{"compound": "cubic silver(I) oxide", "space_group": "Pn-3m, #224", "system": "biaxial ε_∥ = -2.4%, (001) plane", "method": "DFT (PBEsol)", "volume [Å³ per atom]": 17.4, "experiment": "unstrained Ag2O (Pn-3m): volume 17.98 Å³/atom (diffraction)"}
{"compound": "Ga2InAs3", "space_group": "P6_3mc, #186", "method": "PET-OMat-S+D3(BJ) (machine-learned potential)", "volume [Å³ per atom]": 24.8}